DFT results

Calculations on SnSi2 (P3m1) with r²SCAN yield a unit-cell parameter a of 4.073 Å, a unit cell dimension c of 20.48 Å, a D_calc of 3.948 g/cc and an average nearest-neighbor distance ⟨dNN⟩ of 2.467 Å.

With GGA-PBE, we obtain for ordered Hf0.25Zr0.75O2 (#166) a unit-cell parameter a of 3.611 Å, a unit cell dimension c of 35.38 Å, a D_calc of 7.234 g/cc and an average nearest-neighbor distance ⟨dNN⟩ of 2.205 Å.

With GGA-PBE, we obtain for MoCo (#166) ((0001) plane strained biaxially by -1.5%) a unit-cell parameter a of 2.633 Å, a unit cell dimension c of 13.08 Å, a D_calc of 9.821 g/cc, an average nearest-neighbor distance ⟨dNN⟩ of 2.633 Å, a smallest first-neighbour distance of molybdenum of 2.633 Å and a maximum first-shell bond length around molybdenum of 2.658 Å.

Measurements on MnPSe3 (rhombohedral layered van der Waals, R-3) at ambient pressure find a = 6.387, c = 19.996 Å (hexagonal setting, diffraction). Calculations on MnPSe3 (#148) (at 8 gigapascals) with rev-vdW-DF2 yield a unit-cell parameter a of 6.129 Å, a unit cell dimension c of 17.73 Å, a D_calc of 5.576 g/cc, an average nearest-neighbor distance ⟨dNN⟩ of 2.281 Å, a smallest first-neighbour distance of phosphorus of 2.190 Å and a maximum first-shell bond length around phosphorus of 2.215 Å.

With GGA-PBEsol, we obtain for ordered W0.4Mo0.6N (#187) ((0001) plane strained biaxially by +1.6%) a unit-cell parameter a of 2.891 Å, a unit cell dimension c of 14.12 Å, a D_calc of 11.79 g/cc, an average nearest-neighbor distance ⟨dNN⟩ of 2.169 Å, a smallest first-neighbour distance of nitrogen of 2.154 Å and a maximum first-shell bond length around nitrogen of 2.225 Å.

Experiment gives RhGe (Pnma) a = 5.704, b = 3.215, c = 6.504 Å (orthorhombic MnP-type, Pnma setting, single crystal X-ray diffraction, on the paper's own axes) and a density of 9.8 g/cm³. With r²SCAN, we obtain for MnP-type RhGe a unit-cell parameter a of 5.660 Å, a b of 3.321 Å, a unit cell dimension c of 6.432 Å, a D_calc of 9.642 g/cc, an average nearest-neighbor distance ⟨dNN⟩ of 2.474 Å and a smallest first-neighbour distance of germanium of 2.474 Å.

Calculations on Pb3Ge13 (#156) (at 4 gigapascals) with GGA-PBE yield a unit-cell parameter a of 4.123 Å, a unit cell dimension c of 27.57 Å, a D_calc of 6.404 g/cc, an average nearest-neighbor distance ⟨dNN⟩ of 2.495 Å, a smallest first-neighbour distance of germanium of 2.426 Å and a maximum first-shell bond length around germanium of 2.724 Å.

Calculations on Cu3Ag3Sn2 (P4mm) (-1.5% biaxial strain in the (001) plane) with r²SCAN yield a unit-cell parameter a of 3.242 Å, a unit cell dimension c of 12.72 Å, a D_calc of 9.336 g/cc, an average nearest-neighbor distance ⟨dNN⟩ of 2.731 Å, a smallest first-neighbour distance of tin of 2.794 Å and a maximum first-shell bond length around tin of 3.700 Å.

With GGA-PBE, we obtain for RhCuAl2 (#99) a unit-cell parameter a of 3.260 Å, a unit cell dimension c of 5.277 Å, a D_calc of 6.528 g/cc, an average nearest-neighbor distance ⟨dNN⟩ of 2.534 Å, a smallest first-neighbour distance of copper of 2.533 Å and a maximum first-shell bond length around copper of 2.788 Å.

Calculations on GaAlNP (#156) ((0001) plane strained biaxially by +0.8%) with GGA-PBE yield a unit-cell parameter a of 3.548 Å, a unit cell dimension c of 11.66 Å, a D_calc of 3.703 g/cc, an average nearest-neighbor distance ⟨dNN⟩ of 2.068 Å, a smallest first-neighbour distance of nitrogen of 1.906 Å and a maximum first-shell bond length around nitrogen of 2.122 Å.

In the lab, unstrained AlSb (sphalerite, F-43m) shows a density of 4.218 g/cm³. With GGA-PBEsol, we obtain for wurtzite AlSb (P63mc) (-0.75% biaxial strain in the (0001) plane) a unit-cell parameter a of 4.317 Å, a unit cell dimension c of 7.185 Å, a D_calc of 4.260 g/cc, an average nearest-neighbor distance ⟨dNN⟩ of 2.656 Å, a smallest first-neighbour distance of aluminum of 2.656 Å and a maximum first-shell bond length around aluminum of 2.675 Å.

Calculations on TiPtTe4 (#10) (at 6 gigapascals) with PBE+D3(BJ) yield a unit-cell parameter a of 5.659 Å, a b of 3.825 Å, a unit cell dimension c of 6.439 Å, a D_calc of 8.979 g/cc, an average nearest-neighbor distance ⟨dNN⟩ of 2.686 Å and a smallest first-neighbour distance of platinum of 2.660 Å.

As measured, unstrained SrSbSe2F (P4/nmm) has a = 4.193, c = 14.214 Å (powder diffraction). Calculations on SrSbSe2F (P4/nmm) (-2.4% biaxial strain in the (001) plane) with PBE+D3(BJ) yield a unit-cell parameter a of 3.979 Å, a unit cell dimension c of 14.57 Å, a D_calc of 5.565 g/cc, an average nearest-neighbor distance ⟨dNN⟩ of 2.579 Å, a smallest first-neighbour distance of antimony of 2.550 Å and a maximum first-shell bond length around antimony of 2.550 Å.

Calculations on W3MnCo4P4 (#6) ((010) plane strained biaxially by +0.8%) with GGA-PBEsol yield a unit-cell parameter a of 5.841 Å, a b of 3.582 Å, a unit cell dimension c of 6.703 Å, a D_calc of 11.44 g/cc, an average nearest-neighbor distance ⟨dNN⟩ of 2.266 Å and a smallest first-neighbour distance of manganese of 2.367 Å.

With GGA-PBE, we obtain for TiAlNb5Ru7 (#38) (+1% uniaxial strain parallel to [010]) a unit-cell parameter a of 3.082 Å, a b of 4.464 Å, a unit cell dimension c of 31.59 Å, a D_calc of 9.527 g/cc, an average nearest-neighbor distance ⟨dNN⟩ of 2.666 Å and a smallest first-neighbour distance of niobium of 2.635 Å.

With GGA-PBEsol, we obtain for ScInGa2O6 (#146) ((0001) plane strained biaxially by +1.5%) a unit-cell parameter a of 5.263 Å, a unit cell dimension c of 13.82 Å, a D_calc of 5.935 g/cc, an average nearest-neighbor distance ⟨dNN⟩ of 1.992 Å, a smallest first-neighbour distance of scandium of 2.060 Å and a maximum first-shell bond length around scandium of 2.194 Å.

With GGA-PBEsol, we obtain for HgCdSeTe (R3m) a unit-cell parameter a of 4.100 Å, a unit cell dimension c of 20.46 Å, a D_calc of 8.689 g/cc and an average nearest-neighbor distance ⟨dNN⟩ of 2.874 Å.

Measurements on MgCuP (Pnma) find a = 6.538, b = 3.839, c = 7.175 Å (powder XRD, on the paper's own axes). With GGA-PBEsol, we obtain for MgCuP (#62) ((100) plane strained biaxially by +1%) a unit-cell parameter a of 6.423 Å, a b of 3.853 Å, a unit cell dimension c of 7.115 Å, a D_calc of 4.483 g/cc, an average nearest-neighbor distance ⟨dNN⟩ of 2.463 Å and a smallest first-neighbour distance of phosphorus of 2.398 Å.

When Hf2Cu (I4/mmm) is measured, a = 3.17, c = 11.133 Å (diffraction). Calculations on C11b Hf2Cu with GGA-PBEsol yield a unit-cell parameter a of 3.135 Å, a unit cell dimension c of 11.00 Å, a D_calc of 12.92 g/cc and an average nearest-neighbor distance ⟨dNN⟩ of 2.803 Å.

Calculations on Co5Pt3Pd2 (#10) (nonmagnetic calculation) with GGA-PBEsol yield a unit-cell parameter a of 6.372 Å, a b of 2.639 Å, a unit cell dimension c of 7.624 Å, a D_calc of 14.59 g/cc and an average nearest-neighbor distance ⟨dNN⟩ of 2.573 Å.

With GGA-PBEsol, we obtain for CuInSn (#38) a unit-cell parameter a of 2.940 Å, a b of 3.349 Å, a unit cell dimension c of 12.33 Å, a D_calc of 8.125 g/cc and an average nearest-neighbor distance ⟨dNN⟩ of 2.818 Å.

As measured, Cs2S3 (Cmc21) has a = 7.712, b = 10.939, c = 8.111 Å (diffraction, on the paper's own axes) and a density of 3.47 g/cm³. With r²SCAN, we obtain for Cs2S3 (#36) a unit-cell parameter a of 7.726 Å, a b of 11.14 Å, a unit cell dimension c of 8.175 Å, a D_calc of 3.417 g/cc and an average nearest-neighbor distance ⟨dNN⟩ of 2.631 Å.

In experiments on unstrained SnS2 (2H, P-3m1), a = 3.638 Å. In experiments on unstrained SnS2 (berndtite (beta), P-3m1), the density is 4.46 g/cm³. With PBE+D3(BJ), we obtain for 2H-SnS2 (#164) (-1.2% uniaxial strain parallel to [1-100]) a unit-cell parameter a of 3.639 Å, a unit cell dimension c of 5.830 Å, a D_calc of 4.508 g/cc, an average nearest-neighbor distance ⟨dNN⟩ of 2.568 Å, a smallest first-neighbour distance of tin of 2.568 Å and a maximum first-shell bond length around tin of 2.584 Å.

With GGA-PBE, we obtain for TaZrN2 (#156) (at 6 gigapascals) a unit-cell parameter a of 3.272 Å, a unit cell dimension c of 5.957 Å, a D_calc of 9.027 g/cc and an average nearest-neighbor distance ⟨dNN⟩ of 2.021 Å.

Calculations on Y3AlO6 (#8) ((001) plane strained biaxially by +1.2%) with GGA-PBEsol yield a unit-cell parameter a of 13.36 Å, a b of 3.498 Å, a unit cell dimension c of 6.063 Å, a D_calc of 4.576 g/cc, an average nearest-neighbor distance ⟨dNN⟩ of 2.014 Å and a smallest first-neighbour distance of yttrium of 2.096 Å.

Calculations on BaSr2Ti3O9 (P-3m1) with GGA-PBE yield a unit-cell parameter a of 5.621 Å, a unit cell dimension c of 6.876 Å, a D_calc of 5.297 g/cc, an average nearest-neighbor distance ⟨dNN⟩ of 2.145 Å, a smallest first-neighbour distance of oxygen of 1.984 Å and a maximum first-shell bond length around oxygen of 1.991 Å.

Calculations on Ba3CoNbO7 (#41) with PBE+U yield a unit-cell parameter a of 5.730 Å, a b of 5.730 Å and a unit cell dimension c of 22.73 Å.

When Sr3Fe2O5 (Immm) is measured, a = 3.517, b = 3.954, c = 20.917 Å (synchrotron powder X-ray diffraction, on the paper's own axes). With PBE+U, we obtain for Sr3Fe2O5 (#71) a unit-cell parameter a of 3.536 Å, a b of 4.014 Å and a unit cell dimension c of 21.16 Å.

As measured, MgGeN2 (wurtzite-derived orthorhombic, Pna21) has a = 5.494, b = 6.611, c = 5.166 Å (powder, on the paper's own axes). As measured, unstrained MgGeN2 (Pna21) has a density of 4.41 g/cm³ (X-ray density, X-ray powder diffraction). Calculations on orthorhombic MgGeN2 (#33) ((001) plane strained biaxially by -2%) with LDA yield a unit-cell parameter a of 5.351 Å, a b of 6.434 Å, a unit cell dimension c of 5.201 Å, a D_calc of 4.635 g/cc, an average nearest-neighbor distance ⟨dNN⟩ of 1.883 Å and a smallest first-neighbour distance of nitrogen of 1.832 Å.

Calculations on AlB3N2P2 (Pmm2) with rev-vdW-DF2 yield a unit-cell parameter a of 3.057 Å, a b of 6.382 Å, a unit cell dimension c of 5.348 Å, a D_calc of 2.377 g/cc and an average nearest-neighbor distance ⟨dNN⟩ of 1.609 Å.

With GGA-PBE, we obtain for Li2FeTe2 (#115) ((001) plane strained biaxially by +0.5%) (remark: not the ground state) a unit-cell parameter a of 4.432 Å, a unit cell dimension c of 6.627 Å, a D_calc of 4.146 g/cc, an average nearest-neighbor distance ⟨dNN⟩ of 2.734 Å, a smallest first-neighbour distance of lithium of 2.711 Å and a maximum first-shell bond length around lithium of 2.825 Å.

Calculations on In2GeHfO7 (#8) with GGA-PBEsol yield a unit-cell parameter a of 6.680 Å, a b of 8.908 Å, a unit cell dimension c of 5.280 Å, a D_calc of 6.382 g/cc, an average nearest-neighbor distance ⟨dNN⟩ of 1.888 Å and a β (conventional cell) of 101.0 °.